DFT results

LDA gives VSnTe4 (space group P2/m) a density of states within about 0.4 eV of the Fermi energy of 0.811 states/eV per atom and a maximum spin magnetic moment on a single atom of 0.000 Bohr magnetons.
GGA-PBE gives As substituting for Se in trigonal Se (space group P3221) (1 in 27) (remark: doubtful: it includes the strain energy of another functional's geometry) a substitution energy of 0.26 eV.
r²SCAN gives a nanosheet of Hf<sub>2</sub>ZrPtS<sub>8</sub> a conduction band minimum below the vacuum level of 5.38 eV.
LDA predicts that the (001) surface plane of Ru<sub>2</sub>Al<sub>3</sub> (space group I4/mmm) (21.4 Å film) has a work function Φ of 3.43 eV.
GGA-PBE predicts that a nanosheet of TaPt<sub>3</sub>S<sub>8</sub> (remark: doubtful) has a density of states within about 0.4 eV of the Fermi energy of 0.274 states/eV per atom.
GGA-PBEsol predicts that Al<sub>3</sub>NP<sub>2</sub> (space group P3m1) has a cell parameter a of 3.604 Å and a unit-cell parameter c of 8.978 Å.
GGA-PBE predicts that ordered Si<sub>0.5</sub>Ge<sub>0.5</sub> (space group Iba2) has a density of states within about 0.4 eV of the Fermi energy of 0.153 states/eV per atom and an enthalpy of mixing ΔH<sub>mix</sub> with respect to pure Ia-3 silicon and Ia-3 germanium of 30.70 meV per atom.
PW91 gives the neutral Rb self-interstitial (Rb_i) in hexagonal RbSn2AsBr2 (space group P-6m2, no. 187) (24-atom simulation cell, with respect to the elemental phases) (remark: doubtful: it includes the strain energy of another functional's geometry) a formation energy of -0.20 eV.
PW91 gives Ca2OsH6 (space group Fm-3m) a m<sub>e</sub>* of 0.73 m0.
RPBE predicts that the (010) surface plane of m-hafnium(IV) oxide (10.3 Å film) has a calculated E<sub>g</sub> (direct) of 2.147 eV. As measured, bulk HfO2 (monoclinic, P21/c) has a smallest direct gap of 5.61 eV (powder, 300 K, diffuse reflectance).
GGA-PBEsol predicts that P substituting for S in hawleyite (cadmium monosulfide) (1 in 16) has a cell parameter a of 5.833 Å, a ⟨d⟩ from the doped site to its 4 NNs of 2.480 Å and a relative change in volume per atom of 0.046 %.
GGA-PBE predicts that BaSrAu4O8 (space group I-4) (remark: doubtful) has a ΔE<sub>f</sub> of -1.11 eV per atom.
r²SCAN gives the (10-10) surface plane of ordered Ge<sub>0.75</sub>Si<sub>0.25</sub> (space group P6<sub>3</sub>mc) (13.9 Å film, hydrogen-capped) a conduction band minimum below the vacuum level of 3.66 eV.
PET-OMat-S (machine-learned potential) predicts that a neutral Ti vacancy in TiIrSi2 (space group Pmc21) (32-atom cell, from the pure elements) has a formation energy of 1.34 eV.
HSEsol gives marcasite iron ditelluride a calculated band gap of 1.09 eV. When it is measured, the band gap is 0.35 eV (electrical transport).
HSE06 predicts that a (110)-cut slab of InP (indium monophosphide) (about 8 Å thick, with N for the outermost P) (remark: doubtful: the step to a band edge, which was taken from another method's bands, may not hold here) has a calculated band gap of 0.52 eV.